Calculated properties

With r²SCAN, we obtain for the PtSm2Ge2(2 0 -1) surface [C2/m] a work function φ of 2.92 eV.
Calculations on ZnAg2SiS4 [Pc] with HSE06 yield a theoretical smallest valence-to-conduction band separation at the same k-point of 3.07 eV and a theoretical band-gap energy (incl. SOC) of 2.95 eV. As measured, ZnAg2SiS4 (Pc) has an optical gap of 3.28 eV and a band gap of 3.28 eV (monoclinic, direct).
Calculations on Na3MgCO7P [P21/m] with r2SCAN+U yield a cell volume per atom of 11.5 Å³/atom. Experimentally, it has a volume of 11.58 Å³/atom (300 K, diffraction).
Calculations on HgBi2O5 [Pbca] with r²SCAN yield a net magnetization of 0.00 μB/atom.
Calculations on the (010) surface of ZrTa2C3 [Immm] with r²SCAN yield a work function φ of 3.32 eV.
Calculations on Pd2CoRb2S4 [C2/m] with HSE06 yield a theoretical smallest valence-to-conduction band separation at the same k-point of 2.15 eV, a calculated density of 4.24 g/cm^3 and an energy above the lowest-energy combination of other phases of 58 meV atom⁻¹.
With r²SCAN, we obtain for L12 FePd3 [Pm-3m] a cell volume per atom of 14.4 Å³/atom.
With r²SCAN, we obtain for the (112) surface of YS2 [P21/c] an ionization potential (IP) of 4.91 eV.
Calculations on Ta2VRu [Fm-3m] with r²SCAN yield a net magnetization of 0.20 μB/atom.
Calculations on V3AsTe3 [P63/m] (non-spin-polarized) with r2SCAN+rVV10 yield an E_f of -0.44 eV atom⁻¹.
Calculations on Sc2Sr2O5 [C2/m] with an optimally tuned hybrid (PBE-based, with a spin-orbit correction) yield a theoretical direct–fundamental bandgap difference (optimally tuned hybrid functional) of 0.03 eV.
With r²SCAN, we obtain for the (10-12) surface of CaZnSn [P63/mmc] a surface energy of 0.74 J m-2.
Calculations on Na6OTe2 [P-3m1] with diffusion Monte Carlo on cohesion (with LDA's fixed nodes, against r2SCAN+rVV10) yield a DMC correction to the cohesive energy of -0.06 eV atom⁻¹.
With r²SCAN, we obtain for SnGa2CaN4 [I-42m] a calculated density of 5.34 g/cm^3, an energy above the lowest-energy combination of other phases of 159 meV atom⁻¹ and a cohesive energy per atom of 4.22 eV atom⁻¹.
With r2SCAN+U, we obtain for NaCuMg3V3O12 [C2/c] a net magnetization of 0.00 μB/atom.
Calculations on spinel zinc indate with r²SCAN yield an E_f of -1.76 eV atom⁻¹.
With r2SCAN+D4, we obtain for LiBiGeTe3 [P3m1] a net magnetization of 0.00 μB/atom.
With r2SCAN+rVV10, we obtain for BaCaSn [Pnma] a calculated density of 4.36 g/cm^3, an energy above the lowest-energy combination of other phases of -58 meV atom⁻¹ and a cohesive energy per atom of 3.46 eV atom⁻¹.
Calculations on CaPb3Te4 [R-3m] with r2SCAN+rVV10 yield a calculated density of 7.20 g/cm^3, an energy above the lowest-energy combination of other phases of 15 meV atom⁻¹ and a cohesive energy per atom of 3.53 eV atom⁻¹.
Calculations on orthorhombic CuSrO2 with r2SCAN+U+rVV10 yield a bulk modulus of 105 GPa.
With AFQMC on cohesion (against r2SCAN+rVV10), we obtain for anti-Ruddlesden–Popper Ca4As2O a ΔE_coh (AFQMC − DFT) of -0.38 eV atom⁻¹.
With r2SCAN+rVV10, we obtain for the BeLi2I4(2 1 1) surface [I-42m] a surface energy of 0.21 J m-2.
With PBEsol+DMFT at 600 K, we obtain for CoTi2O5 [Cmcm] a share of the density of states projected onto magnetic ions at the poorer gap edge in dynamical mean-field theory (0 if there is no gap or a wide band sets it) of 2 %.
With r²SCAN, we obtain for Fe3Ta4 [P6/mmm] a maximum magnetic moment on an individual atom of 2.09 μB, a saturation magnetisation μ_0M_s of 0.54 T, a magnitude of the spin polarization at the Fermi level of 23 % and an energetic preference for ferromagnetism over the lowest-lying alternative ordering of 11 meV per magnetic atom.